{"compound": "β-HfMo2O8", "space_group": "C2/c", "method": "hybrid DFT (HSE06)", "theoretical least direct gap [eV]": 4.55, "density [g/cm³]": 5.79, "energy above competing phases [meV/atom]": 44}
{"compound": "O4Sn2Ti", "space_group": "P4_2/mbc, #135", "method": "DD-r2SCANH with spin-orbit coupling", "theoretical band gap [eV]": 2.17, "observed": "band gap 1.5 eV (powder, surface photovoltage spectroscopy)"}
{"compound": "rock salt PbTe", "space_group": "Fm-3m, #225", "method": "hybrid DFT (HSE06)", "complexity factor of the holes in HSE06": 5.5, "hole mass in HSE06, in the lightest direction [mₑ]": 0.06, "hole mass in HSE06, in the heaviest direction [mₑ]": 0.06, "least vertical distance from the holes' band to the next, near its edge, in HSE06 [eV]": 0.84, "assured complexity factor of the holes in HSE06": 5.5, "assured density-of-states mass of the holes in HSE06 [mₑ]": 0.19}
{"compound": "RhSn3", "space_group": "Cmce, #64", "method": "DFT (r2SCAN)", "density [g/cm³]": 8.69, "energy above competing phases [meV/atom]": 33, "cohesive energy [eV/atom]": 4.04, "states at Fermi level [per eV per atom]": 0.29}
{"compound": "Zr3TiN4", "space_group": "R-3m", "system": "(01-18) surface", "method": "DFT (r2SCAN)", "remark": "on (01−18), with the saddle 0.55 eV below the gas", "barrier to splitting gaseous H2O in r2SCAN [eV]": 0.00}
{"compound": "O7Y2Zr2", "space_group": "Fd-3m, #227", "method": "hybrid DFT (HSE06)", "theoretical least direct gap [eV]": 4.47, "theoretical band gap with spin-orbit coupling [eV]": 4.42}
{"compound": "CaGa2Mg6", "space_group": "R-3m, #166", "method": "DFT (r2SCAN)", "formation energy [eV/atom]": -0.04}
{"compound": "Nb6O29Sr14", "space_group": "P1, #1", "method": "HSE06 (on a learned potential's structures, which DFT didn't relax again where its forces were small, with any size correction from that potential's own relaxations, and in HSE06's lattice)", "remark": "here with no correction for the supercell's size", "migration barrier for interstitial Cu along the easiest path, by HSE06 [eV]": 1.631}